| Formula | Space group | Case | Functional | Remark | Result | observed |
|---|---|---|---|---|---|---|
| inverse Heusler Fe2CoSi | F-43m | - | B3LYP | - | a-axis lattice constant 5.757 Å | a = 5.64 Å (polycrystal, 295 K, powder X-ray diffraction) |
| rocksalt chromium(III) nitride | #225 | - | HSEsol | - | volume per atom 9 Å^3/atom | volume = 8.92 Å³/atom (diffraction) |
| CeCo3B2 | No. 191 | - | MS2 | - | a-axis lattice constant 5.093 Å; length of lattice vector c 2.905 Å | a = 5.061, c = 3.038 Å (diffraction) |
| B1 tantalum(IV) carbide | - | - | r²SCAN0 | - | C$_{33}$ 827 GPa; C$_{44}$ 205 GPa; C$_{66}$ 205 GPa | C44 = 153 GPa (B1, single crystal, ultrasonics) |
| Cs$_{2}$Ba$_{3}$(P$_{2}$O$_{7}$)$_{2}$ | #19 | - | r²SCAN+rVV10 | - | a-axis lattice constant 8.981 Å; b lattice parameter 9.513 Å; length of lattice vector c 18.692 Å | a = 9.017, b = 9.606, c = 18.689 Å (296 K, diffraction, on the paper's own axes) |
| inverse spinel cobalt ferrite | #74 | - | r²SCANh | - | E$_{f}$ -1.7 eV atom⁻¹ | CoFe2O4 (cubic, Fd-3m): formation enthalpy = -1088.7 kJ/mol (298 K) |
| Na2Be4(B2O5)(BO3)2 | P1 | - | optB86b-vdW | - | E$_{f}$ -2.6 eV atom⁻¹ | - |
| cupric sulfate | #62 | - | B3LYP | - | computed min. direct gap 3.68 eV | - |
| α-tricadmium diarsenide | #142 | - | AM05 | - | volume per atom 25 Å^3/atom | volume = 25.36 Å³/atom (100 K, diffraction) |
| KTaO3 | Pm-3m | on the r2SCAN structure | PBEsol-1/2 | - | computed bandgap 4.2 eV | band gap = 3.62 eV (perovskite, cubic, 286 K, second of two analyses, Faraday effect) |
| LaPdBi | F-43m | - | PBE+D3 | - | E$_{f}$ -1.0 eV atom⁻¹ | - |
| delafossite copper aluminum dioxide | #166 | using r2SCAN+D4 cell and atomic positions | r2SCAN | of the electrons alone, at long wavelengths | refr. index 2.30; birefringence δ 0.365 | - |
| LiSrBO$_{3}$ | #14 | - | vdW-DF2 | - | computed bandgap 4.2 eV | LiSrBO3 (P21/c): optical gap = 5.81 eV (powder, Gd-doped phosphor study, sol-gel, diffuse reflectance) |
| GdRh$_{2}$Si$_{2}$ | #139 | - | r²SCANh | in its own antiferromagnetic order | magnetization M 0.0 μB/atom | - |
| Na$_{3}$Li(SO$_{4}$)$_{2}$·6H$_{2}$O | #161 | - | r²SCANh | - | E$_{f}$ -1.5 eV atom⁻¹ | - |
| C54-titanium disilicide | - | - | r²SCAN+D4 | - | bulk modulus B 154 GPa | bulk modulus = 148.9 GPa (single crystal, Hill average of Nakamura's measured elastic constants) |